ordered Na2ZrSe1.5S1.5 (Cm) by PET-OMat-S+D3(BJ) (machine-learned potential) -> volume per atom 22.7 Å³/atom
Y3Ru2In (P4/mmm), +2% biaxial strain parallel to (110) by SevenNet-l3i5 (machine-learned potential) -> volume per atom 22.9 Å³/atom
Cu4ZnAl (C2/m), +0.75% biaxial strain parallel to (100) by DFT (r2SCAN) (remark: doubtful: it relaxed to a cell whose proportions differ from the given one's by over 8%) -> volume per atom 12.3 Å³/atom
Sb4AlP4As (I-4m2) by SCAN+rVV10 -> volume per atom 26.5 Å³/atom
ordered CaS0.5Se0.5 (P-4m2) by DFT (LDA) -> volume per atom 31.2 Å³/atom
BaZn2O3 (Immm) by MACE-MPA-0+D3(BJ) (machine-learned potential) -> volume per atom 13.6 Å³/atom
Hf2Ge2SeS (P4mm) by DFT (LDA) -> volume per atom 17.2 Å³/atom
Rb2K2SeS (Pmn21) by DFT (PBEsol) -> volume per atom 33.3 Å³/atom
BaAuZn2Sn (I4mm) by DFT (r2SCAN) -> volume per atom 24.1 Å³/atom
BaNiO3 (P63mc), +3% uniaxial strain along [11-20] by DFT (PBEsol) -> volume per atom 13.2 Å³/atom [experimental value: unstrained BaNiO3 (P63mc): volume = 13.20 Å³/atom (diffraction)]
HAlSe2 (Cm) by hybrid DFT (HSE06) -> volume per atom 20.3 Å³/atom
SrPdO3 (C2/m) by DFT (PBEsol) -> volume per atom 13.3 Å³/atom
BeZn3Te4 (R3m) by hybrid DFT (HSE06) -> volume per atom 27.3 Å³/atom
zinc-blende BeO by WC -> volume per atom 7.0 Å³/atom [experimental value: BeO (P63mc): volume = 6.90 Å³/atom (diffraction)]
PtGaAgZn (P4mm) by AM05 -> volume per atom 15.5 Å³/atom
stannite Ag2ZnSiS4 by PET-OMAD-S (machine-learned potential) -> volume per atom 20.2 Å³/atom
SO2 (P212121), at 8 GPa by rVV10 -> volume per atom 12.8 Å³/atom [experimental value: SO2 (Aea2) at ambient pressure: volume = 18.45 Å³/atom (143 K, diffraction)]
KSbTe2 (P4mm) by PET-OMat-S (machine-learned potential) -> volume per atom 40.6 Å³/atom
C15 MgZn2 by DFT (PBEsol) -> volume per atom 15.9 Å³/atom [experimental value: MgZn2 (P63/mmc): volume = 16.23 Å³/atom (diffraction)]
RuGe2 (C2/m), under 20 GPa by hybrid DFT (HSE06) -> volume per atom 13.9 Å³/atom
NaLaHfO4 (P4/nmm) by PET-OMat-S (machine-learned potential) -> volume per atom 15.1 Å³/atom
Sc2ZrPt3 (Immm) by hybrid DFT (HSE06) -> volume per atom 18.7 Å³/atom
MnPdNi2 (P4/mmm) by DFT (PBEsol) -> volume per atom 12.0 Å³/atom
NaLuS2 (R-3m) by DFT (PBEsol) -> volume per atom 21.2 Å³/atom [experimental value: volume = 21.69 Å³/atom (300 K, diffraction)]
Rb2NaAgTiSe4 (C222), under 8 GPa by SevenNet-l3i5 (machine-learned potential) -> volume per atom 24.9 Å³/atom
Fe4Ir (I4/m), uniaxially strained by +1% along [110] by SevenNet-0 (machine-learned potential) -> volume per atom 11.9 Å³/atom
WMoPt2 (P4/mmm) by PET-OMAD-S (machine-learned potential) -> volume per atom 14.9 Å³/atom
HfZr4Au (P4/mmm) by SOGGA -> volume per atom 21.0 Å³/atom
NaLuO2 (P63/mmc) by SCAN -> volume per atom 13.1 Å³/atom
Mg3ZnGe4As8 (P1) by DFT (r2SCAN) -> volume per atom 24.2 Å³/atom
Ba2TiPtO6 (Fm-3m) by PET-OMAD-S (machine-learned potential) -> volume per atom 12.7 Å³/atom
CeNI (P4/nmm) by rVV10 -> volume per atom 25.1 Å³/atom